Computed values

Q: What does LDA give for VPd15B8 (Cm)?
A: The theoretical band gap is 0.00 eV.

Q: What does r2SCAN+D4 give for Ge2Sb2Se5 (P-3m1)?
A: The theoretical band gap is 0.38 eV.

Q: What does HSE06 give for wurtzite CdS (P6_3mc)?
A: The theoretical band gap is 2.19 eV.
In the lab, CdS (P63mc) shows a band gap of 2.42 eV (wurtzite, at Γ).

Task: estimate the HSE06 result for 1T-PtS2.
Answer: theoretical band gap 1.35 eV
As measured, PtS2 (P-3m1) has a band gap of 0.95 eV.

Q: What does B3LYP give for Ba8Sr7Bi8In8RhO48 (P1)?
A: The theoretical band gap is 0.00 eV.

Task: estimate the r²SCAN result for C15 HfCr2.
Answer: theoretical band gap 0.00 eV

Task: estimate the HSE06 result for Rb6Si2O7 (P21/c).
Answer: theoretical band gap 4.84 eV

Q: What does DD-r2SCANH with spin-orbit coupling give for LiIn5S8 (F-43m)?
A: The theoretical band gap is 2.07 eV.

Task: estimate the r2SCAN+rVV10 result for ZnIn2SiAs4 (I-42m).
Answer: theoretical band gap 0.81 eV

Q: What does HSE06 give for ZnInGaO4 (R3m)?
A: The theoretical band gap is 3.01 eV.
As measured, ZnInGaO4 (R-3m) has a band gap of 3.27 eV (powder, optical gap).

Task: estimate the r2SCAN0 result for Ca7Mn(O2)8 (P1).
Answer: theoretical band gap 6.10 eV

Q: What does HSE06+D3 give for HgC2S2O6F6 (R-3)?
A: The theoretical band gap is 5.28 eV.

Q: What does HSE06 give for LiAgGa2S4 (I-4)?
A: The theoretical band gap is 3.20 eV.

Q: What does HSE06 give for Cu2HgSnTe3Se (Cm)?
A: The theoretical band gap is 0.28 eV.

Q: What does HSE06 give for Hg4Te3S (P-43m)?
A: The theoretical band gap is 0.00 eV.

Q: What does r2SCAN+rVV10 give for K2AgTaS4 (Fddd)?
A: The theoretical band gap is 2.73 eV.

Q: What does HSE06 give for Pb5TeO8 (P2_1/c)?
A: The theoretical band gap is 3.24 eV.

Task: estimate the HSE06 result for KBO2 (R-3c).
Answer: theoretical band gap 6.13 eV

Task: estimate the HSE06 result for Na2ZnS2 (Ibam).
Answer: theoretical band gap 3.63 eV

Task: estimate the r²SCAN result for M-fergusonite SmTaO4 (remark: 4f levels left out).
Answer: theoretical band gap 4.60 eV
Experimentally, it has an optical gap of 3.68 eV (diffuse reflectance).

Task: estimate the HSE06 result for CuTe8S7O32 (P1).
Answer: theoretical band gap 3.37 eV

Task: estimate the HSE06 result for Cu3V2O8 (P-1).
Answer: theoretical band gap 3.43 eV
Experimentally, it has a band gap of 2.18 eV (powder, diffuse reflectance).

Q: What does PBEsol give for η-carbide-type Zr3Zn3O?
A: The theoretical band gap is 0.00 eV.

Task: estimate the HSE06 result for GeAs2Te4 (R-3m).
Answer: theoretical band gap 0.48 eV

Q: What does HSE06 give for LuAM (Lu4Al2O9)?
A: The theoretical band gap is 5.74 eV.

Task: estimate the HSE06 result for Cu4ZrS4 (I-42m).
Answer: theoretical band gap 2.78 eV

Q: What does r2SCAN+rVV10 give for Sc3S2 (R-3m)?
A: The theoretical band gap is 0.00 eV.

Q: What does HSE06 give for CuGaO2 (Pna21)?
A: The theoretical band gap is 1.42 eV.
Experiment gives it a band gap of 1.47 eV (powder, diffuse reflectance absorption edge).

Q: What does HSE06 give for BaNiTeO6 (P312)?
A: The theoretical band gap is 3.17 eV.

Q: What does HSE06 give for CuIn7Ga8Sb16 (I-42m)?
A: The theoretical band gap is 0.00 eV.

Q: What does HSE06 give for Sr4ZrN4 (P-1)?
A: The theoretical band gap is 1.77 eV.

Q: What does HSE06 give for GdScGe2O7 (C2)?
A: The theoretical band gap is 5.78 eV.